Calculated properties

formula & space group & system & theory & remark & result & experiment \\
\hline
BaAu2GaSi & P4/nmm & neutral Si vacancy, 30-atom cell, from the pure elements & OFR2 & doubtful: it includes the strain energy of another functional's geometry & formation energy 0.4 eV & - \\
KNi2TeSe & #63 & - & LAK & - & DOS within ~0.4 eV of EF 0.812 states/eV per atom & - \\
Ta3Au & #123 & - & EAM (force field) & doubtful: it relaxed to a cell whose proportions differ from the given one's by over 8% & volume 18 Å³/atom & Ta3Au (Pm-3n): volume = 17.78 Å³/atom (diffraction) \\
PtCu5 & #8 & Vac_Cu^{×} (site 4 of 5), supercell size: 36 atoms, chemical potential limit: Cu-rich & r2SCAN meta-GGA & - & formation energy 1.2 eV & - \\
Y3PSe2 (10-10) & #164 & film thickness 13.8 Å & r2SCAN meta-GGA & - & mean nearest-neighbour distance 2.777 Å; film thickness (nucleus to nucleus) 12.85 Å; minimum atomic pair distance r_min 2.714 Å & - \\
rocksalt cadmium sulfide & - & Sn_S, 1/16 substitution & r2SCAN meta-GGA & doubtful & total spin moment ms of the cell 2.001 μ_B; largest local magnetic moment (spin contribution) 0.478 μ_B & - \\
Pd2NiSn4 (10-11) & #166 & film thickness 3.6 Å & DFT (PBEsol) & - & surface energy γ 0.9 J/m2 & - \\
Sr2Bi2O2Te3 & #12 & He_i^{×}, 27-atom host supercell & EV93 & - & calculated width of the largest electronic gap close to EF 1.065 eV; calculated electronic gap between occupied and empty levels 1.065 eV & - \\